Computed values

KAgY2Se4 (Imma) was studied in r2SCAN, where its cell volume per atom equals 26.5 Å³ per atom.
Within r2SCAN, lithium tetrafluoroaluminate (LiAlF4) (Cccm) is found to have an electronic part of the relative permittivity at the r²SCAN level of 1.77.
Pt5TlSi (P4/mmm) was studied in r2SCAN, where its cell volume per atom equals 16.2 Å³ per atom.
Ba2GaTaO6 (Fm-3m) was studied in an optimally tuned hybrid with spin-orbit coupling, where its theoretical electronic band gap equals 5.98 eV.
Within PBE, NaSiB3 (R-3m) is found to have a theoretical minimum direct band gap of 2.76 eV.
Within PBEsol, KHgAu(CN)3 (C2/m) is found to have a ρ_calc of 4.76 g/cm³.
BaMn2GeAs (P4/mmm) was studied in r2SCAN, where its cell volume per atom equals 22.7 Å³ per atom.
Within r2SCAN, Gd2Cu2Cd (P4/mbm) is found to have a cell volume per atom of 21.5 Å³ per atom.
Within r2SCAN+rVV10, BeAlReO6 (P1) is found to have a ρ_calc of 4.89 g/cm³ and a cohesive energy (E_coh) of 5.99 eV/atom.
SrF2 (P4/nmm) was studied in r2SCAN, where its formation energy from the elements equals -4.16 eV/atom. In experiments on SrF2 (Fm-3m), the formation enthalpy is -1214.6 kJ/mol (298 K).
Within HSE06, Li4Ba5Cd2S9 (R3m) is found to have a theoretical minimum direct band gap of 2.76 eV.
Chevrel-phase BaMo6S8 was studied in r2SCAN, where its cell volume per atom equals 20.1 Å³ per atom. When it is measured, the volume is 19.54 Å³/atom (177 K, diffraction).
Within r2SCAN+rVV10, Ge2As2Se5 (P-3m1) is found to have a formation energy from the elements of -0.13 eV/atom.
Cs2ThBi2 (Ibam) was studied in r2SCAN+rVV10, where its formation energy from the elements equals -0.53 eV/atom.
Within r2SCAN+U, vanadium pentoxide (V2O5) (I41) (no spin) is found to have a ρ_calc of 1.84 g/cm³. Measurements on V2O5 (Pmmn) find a density of 3.357 g/cm³.
Within r2SCAN+rVV10, bismuth oxyselenide (Bi2O2Se) (Pnma) is found to have a cell volume per atom of 19.8 Å³ per atom. In the lab, Bi2O2Se (I4/mmm) shows a volume of 18.49 Å³/atom (diffraction).
Li3CrH3O (Immm) was studied in r2SCAN, where its largest local moment equals 2.23 μB, its saturation magnetic polarisation J_s equals 0.00 T, its spin polarization ratio at the Fermi energy (absolute value) equals 0.0 % and its magnetic energy difference ΔE = E_other − E_FM (lowest-energy other order) equals -130 meV per magnetic atom.
Within r2SCAN+U, CaLa2NiO6 (Cmc21) is found to have a ρ_calc of 5.14 g/cm³, an energy relative to competing phases of 196 meV per atom and a Fermi-level density of states of 0.30 per eV per atom.
Within r2SCAN, Cu3SnS4 (I-42m) is found to have a ρ_calc of 4.73 g/cm³, an energy relative to competing phases of -19 meV per atom, a cohesive energy (E_coh) of 3.78 eV/atom and a Fermi-level density of states of 0.48 per eV per atom. As measured, it has a density of 4.645 g/cm³ (tetragonal, calculated from X-ray cell).
BaCu2Sn2 (P4/nmm) was studied in r2SCAN, where its ρ_calc equals 7.09 g/cm³, its energy relative to competing phases equals 65 meV per atom, its cohesive energy (E_coh) equals 3.62 eV/atom and its Fermi-level density of states equals 0.44 per eV per atom.
K2Co2O5 (C2/m) was studied in r2SCAN+rVV10, where its ρ_calc equals 3.20 g/cm³, its energy relative to competing phases equals 98 meV per atom and its cohesive energy (E_coh) equals 4.26 eV/atom.
chromium vanadate (CrVO4) (Pnma) was studied in r2SCAN+U, where its formation energy from the elements equals -2.36 eV/atom.
Cs2RhPdH6 (Fm-3m) was studied in r2SCAN, where its net magnetization equals 0.00 μB per atom.
Within r2SCAN, W11Mo2C13 (P-6m2) is found to have a ρ_calc of 14.55 g/cm³, an energy relative to competing phases of 1 meV per atom, a cohesive energy (E_coh) of 7.79 eV/atom and a Fermi-level density of states of 0.14 per eV per atom.
ThNbN2 (Pnma) was studied in r2SCAN, where its ρ_calc equals 10.53 g/cm³, its energy relative to competing phases equals -36 meV per atom, its cohesive energy (E_coh) equals 7.08 eV/atom and its Fermi-level density of states equals 0.09 per eV per atom.
Ca2FePdO4 (I4/mmm) was studied in r2SCAN, where its theoretical electronic band gap equals 0.23 eV.
Within r2SCAN, SrLaMo2O6 (Imm2) is found to have a theoretical electronic band gap of 0.00 eV.
Within HSE06, zinc arsenide (Zn3As2) (I-42d) is found to have a theoretical electronic band gap of 0.15 eV. Experiment gives Zn3As2 (α) a band gap of 0.93 eV (298 K).
Dy3Al2 (P42/mnm) (no spin) was studied in PBE, where its cell volume per atom equals 25.7 Å³ per atom.
CsLuHfO4 (P21/m) was studied in HSE06, where its theoretical minimum direct band gap equals 5.16 eV.
Sr2PtH6 (I4/mmm) was studied in HSE06, where its theoretical minimum direct band gap equals 2.22 eV.
CsNa2Zn3Sb3 (P-62m) was studied in HSEsol, where its theoretical electronic band gap equals 1.06 eV.